Calculations on Li$_{3}$IrAl$_{2}$ (space group P$\bar{3}$m1) with DFT-r2SCAN yield a mass density of 4.97 g/cc, an energy relative to the most stable decomposition products of 21 meV/atom, a cohesive energy of 3.67 eV/atom and a density of states at the Fermi energy of 0.42 per eV per atom.
With DFT-r2SCAN, we obtain for ThNi$_{2}$H$_{2}$ (space group P6/mmm) an E$_{f}$ of -0.4 eV/atom.
Calculations on RbAuBr2Cl (space group C2/m) with r²SCAN+rVV10 with independent particles and HSE06's gap, where absorption reaches 1 per μm (remark: by direct transitions alone, 0.09 eV above the indirect gap) yield an optical absorption edge taken at α = 1 μm⁻¹ of 0.84 eV.
With r²SCAN+rVV10, we obtain for SbSeBr (space group F$\bar{4}$3m) an E$_{f}$ of -0.5 eV/atom.
Calculations on normal spinel Mg$_{2}$SnO$_{4}$ with DFT-HSE06 yield a calculated direct gap E$_{g}$^dir of 3.77 eV.
With DFT-r2SCAN, we obtain for Fe$_{3}$CoN (space group Pm$\bar{3}$m) an E$_{f}$ of 0.0 eV/atom.
Calculations on InBi (space group P4/nmm) with DFT-r2SCAN yield an atomic volume of 32 Å³/atom. Experiment gives InBi (P4/nmm) a volume of 29.88 Å³/atom (diffraction).
Calculations on PtTeSe (space group P3m1) with rev-vdW-DF2 yield a mass density of 9.82 g/cc, an energy relative to the most stable decomposition products of 7 meV/atom and a density of states at the Fermi energy of 0.35 per eV per atom.
With PBEsol+D3, we obtain for TmOI (space group P4/nmm) a minimum eigenvalue of the static dielectric tensor of 7.09.
With r²SCAN+rVV10, we obtain for NdAuAs2 (space group I-4m2, #119) an atomic volume of 23 Å³/atom.
With r²SCAN+rVV10, we obtain for Li$_{2}$ZnI$_{4}$ (space group I$\bar{4}$) a B$_{0}$ of 16 GPa.
Calculations on YPaC$_{2}$ (space group R$\bar{3}$m) with DFT-r2SCAN yield an E$_{f}$ of -0.6 eV/atom.
Calculations on MgHg$_{2}$TeO$_{6}$ (space group C2/m) with DFT-r2SCAN yield a total magnetic moment per atom of 0.0 μ_B/atom.
Calculations on TaSiAs (space group P4/nmm) with DFT-r2SCAN yield a mass density of 9.77 g/cc, an energy relative to the most stable decomposition products of -48 meV/atom, a cohesive energy of 5.71 eV/atom and a density of states at the Fermi energy of 0.24 per eV per atom.
Calculations on Na$_{2}$Ti$_{2}$Sb$_{2}$O (space group I4/mmm) with r²SCAN+rVV10 yield a mass density of 4.71 g/cc, a cohesive energy of 4.20 eV/atom and a density of states at the Fermi energy of 0.05 per eV per atom.
Calculations on LiCrS2 (space group I41/amd) with DFT-r2SCAN yield a mass density of 3.25 g/cc, an energy relative to the most stable decomposition products of 128 meV/atom and a cohesive energy of 3.91 eV/atom. Experimentally, LiCrS2 (ordered NiAs type, P-3m1) has a density of 3.26 g/cm³ (X-ray density, X-ray diffraction).
With r²SCAN+rVV10, we obtain for Tl$_{2}$I$_{4}$O$_{3}$ (space group Cm) (spin polarization neglected) a calculated energy band gap of 1.5 eV.
Calculations on Li$_{4}$Ca$_{3}$Si$_{4}$ (space group Immm) with isotropic Eliashberg theory in PBEsol yield a T$_{c}$ (isotropic Migdal–Eliashberg) of 5.3 K.
Calculations on GeTe (space group Pnma) with DFT-HSE06 yield a calculated direct gap E$_{g}$^dir of 0.85 eV and a calculated band gap with SOC of 0.48 eV. In experiments on GeTe (distorted rock salt, R3m), the band gap is 0.6 eV.
With a learned potential, harmonic, on a structure that the potential relaxed and DFT didn't, we obtain for KIO$_{3}$ (space group P2$_{1}$2$_{1}$2$_{1}$) a frequency of the softest zone-centre optic mode with a machine-learning interatomic potential (negative when imaginary) of 51 1/cm, a highest Γ-point phonon frequency without LO-TO splitting (machine-learning potential) of 819 1/cm, a minimum phonon frequency over cell-doubling q-points with a machine-learned interatomic potential (negative values denote imaginary frequencies) of 34 1/cm, a wavenumber of the largest imaginary mode from a machine-learned force field (written as negative, 0 if absent) of 0 1/cm, a highest phonon frequency from a machine-learned interatomic potential of 844 1/cm and an average phonon frequency from a machine-learning interatomic potential of 298 1/cm.
Calculations on Ca$_{3}$SbN (space group Pm$\bar{3}$m) with DFT-r2SCAN yield a highest hole effective mass in any crystal direction of 0.32 mₑ, a vertical energy spacing from the valence band edge to the next band below of 0.00 eV, a minimum CB to CB+1 separation ΔE$_{min}$ around the CBM of 0.00 eV, a minimum energy spacing between the highest and second-highest valence bands near the band edge of 0.00 eV, an energy separation between the CBM and the opposite-spin conduction band edge of 0.00 eV and an energy separation between the VBM and the opposite-spin valence band edge of 0.00 eV.
With DFT-PBEsol, we obtain for LiAu$_{2}$ (space group I4/mmm) an electron-phonon resistivity at 300 K of 4 uOhm cm.
Calculations on K$_{2}$SeBr$_{6}$ (space group P4/mnc) with r²SCAN+rVV10 yield an atomic volume of 31 Å³/atom. Experimentally, K2SeBr6 (Fm-3m) has a volume of 30.91 Å³/atom (diffraction).
With DFT-PBEsol, we obtain for YPt$_{3}$P (space group P4mm) an electron-phonon resistivity at 300 K of 31 uOhm cm.